monoclinic Ag3VO4: theory against experiment

Volume. Calculations give 15.41 Å³/atom with hybrid DFT (HSE06), 14.45 Å³/atom with DFT (r2SCAN), 14.01 Å³/atom with DFT (PBEsol), 15.33 Å³/atom with PBE0, 15.54 Å³/atom with LAK, 15.74 Å³/atom with MACE-MPA-0 (machine-learned potential), 14.08 Å³/atom with r2SCAN+rVV10, 13.28 Å³/atom with DFT (LDA), 14.13 Å³/atom with r2SCAN+D3, 15.96 Å³/atom with BEEF-vdW, 14.46 Å³/atom with r2SCAN+U, 16.34 Å³/atom with B3LYP, 15.35 Å³/atom with DFT (PBE) and 14.19 Å³/atom with r2SCAN+D4. Measurements give 14.55 Å³/atom (153 K, diffraction) and 14.58 Å³/atom (100 K, diffraction).

Highest zone-center phonon (calculated without LO-TO splitting). Calculations give 873 cm⁻¹ with hybrid DFT (HSE06), 808.3 cm⁻¹ with DFT (PBEsol) and 817.7 cm⁻¹ with DFT (r2SCAN). In the lab it is 822 cm⁻¹ (powder, 295 K, Raman spectroscopy).

Static dielectric constant. Calculations give 10 with hybrid DFT (HSE06) and 10.4 with DFT (r2SCAN). Experiment gives 13 (polycrystal, 92% dense, 298 K, AC impedance spectroscopy).